Li<sub>2</sub>KRbTe<sub>2</sub> (space group P4mm, tetragonal) / r2SCAN / ρ: 3.469 g cm⁻³ / average nearest-neighbor distance: 3.113 Å / cell parameter a: 4.896 Å / c-axis lattice parameter: 7.859 Å / ⟨d⟩ from the Te site to its 4 NNs: 2.876 Å
wurtzite indium arsenide, -3% (0001) biaxial strain / GFN1-xTB (tight binding) / average volume per atom: 27.1 Å^3/atom [experimental value: unstrained InAs (F-43m): volume = 27.79 Å³/atom (diffraction)]
InAl3P4 (space group Cm) / r2SCAN (remark: without LO-TO splitting) / top zone-centre optical mode: 444 cm^-1
YCdCsF<sub>6</sub> (space group P312, trigonal) / PET-MAD-S 1.6 (machine-learned potential) / enthalpy of formation: -3.45 eV atom⁻¹
K2ScRuO6 (space group Fm-3m) / PBEsol / average volume per atom: 12.5 Å^3/atom
CdMgSi<sub>2</sub>P<sub>4</sub> (space group I-4, tetragonal) / r2SCAN / ρ: 3.125 g cm⁻³ / average nearest-neighbor distance: 2.329 Å / cell parameter a: 5.702 Å / c-axis lattice parameter: 10.36 Å / average distance from Cd to its 4 nearest neighbors: 2.574 Å / average distance from Mg to its 4 nearest neighbors: 2.535 Å
Al<sub>2</sub>Bi<sub>2</sub>BaO<sub>7</sub> (space group R32, rhombohedral), +1.5% (0001) biaxial strain / HSE06 (remark: without LO-TO splitting) / top zone-centre optical mode: 945 cm^-1
monoclinic PbZnSr2S4 (space group P2/m, no. 10) / PBEsol / m<sub>h</sub>* (harmonic average over directions): 0.652 m0 / Voigt–Reuss–Hill shear modulus: 23.64 GPa / E<sub>VRH</sub>: 60.74 GPa / Poisson's ratio (Voigt–Reuss–Hill average): 0.285 / polycrystalline longitudinal elastic wave velocity v<sub>l</sub>: 3.964 km/s
Hf<sub>2</sub>S (dihafnium sulfide) (space group P6<sub>3</sub>/mmc, hexagonal), -2.4% (10-10) biaxial strain / rSCAN / average DOS within approximately ±0.2 eV of the Fermi level: 0.340 states/eV per atom
PdSiS<sub>3</sub> (space group C2/m, monoclinic), uniaxial strain ∥ [010]: -2.25% / rVV10 / calculated direct band gap: 1.291 eV
YNaAs<sub>2</sub>O<sub>7</sub> (space group C2, monoclinic) / r²SCAN+D3(BJ) (remark: doubtful: it includes the strain energy of another functional's geometry) / enthalpy of formation: -2.18 eV atom⁻¹
MoWNi8 (space group P4/m) / LDA (VWN) / average DOS within approximately ±0.4 eV of the Fermi level: 1.020 states/eV per atom
NaCl-type magnesium selenide / r²SCAN+rVV10 / average volume per atom: 20.2 Å^3/atom
Cu2ZnHfSe4 (space group I-42m) / PBEsol / enthalpy of formation: -0.57 eV atom⁻¹
V2CN (space group P-6m2) / AM05 / calculated E<sub>gap</sub>: 0.00 eV
PtSnTiSe<sub>6</sub> (space group Cm, monoclinic) / r²SCAN+D3(BJ) (remark: doubtful) / electron effective mass m*: 1.28 m0
hexagonal Re2Se3Te (space group P-6m2) / r²SCAN+rVV10 / average DOS within approximately ±0.4 eV of the Fermi level: 0.794 states/eV per atom
CrAuSe<sub>2</sub> (space group R3m, rhombohedral) / HSE06 / total magnetic moment per atom: 0.75 Bohr magnetons per atom
ZrPtSi2 (space group R-3m) / PET-OMat-S (machine-learned potential) / Voigt–Reuss–Hill shear modulus: 52.40 GPa / E<sub>VRH</sub>: 140.2 GPa / elastic constant C<sub>11</sub>: 257.7 GPa / elastic constant C<sub>12</sub>: 134.9 GPa / elastic constant C<sub>13</sub>: 97.97 GPa / elastic constant C<sub>33</sub>: 166.5 GPa
V<sub>2</sub>TaHfGe<sub>2</sub> (space group P4mm, tetragonal) / PET-OMAD-S (machine-learned potential) (remark: without LO-TO splitting) / top zone-centre optical mode: 309 cm^-1
V2Rh3Ir3 (space group P-6m2) / HSE12s / average DOS within approximately ±0.2 eV of the Fermi level: 0.389 states/eV per atom
Hg<sub>3</sub>K<sub>6</sub>O (space group C2/m, monoclinic) / r2SCAN (remark: without LO-TO splitting) / top zone-centre optical mode: 285 cm^-1
MoFr<sub>2</sub>OBr<sub>5</sub> (space group I4mm, tetragonal), at the lattice parameters of Fr<sub>2</sub>MoOCl<sub>5</sub> / r2SCAN (remark: without LO-TO splitting) / top zone-centre optical mode: 969 cm^-1
Al<sub>4</sub>PAs<sub>2</sub>Sb (space group R3m, rhombohedral) / PBEsol / enthalpy of formation: -0.35 eV atom⁻¹